Task: estimate the r2SCAN+D4 result for CaBi2 in Cmcm.
Answer: volume 30.9 Å³/atom
Experiment gives it a volume of 30.82 Å³/atom (diffraction).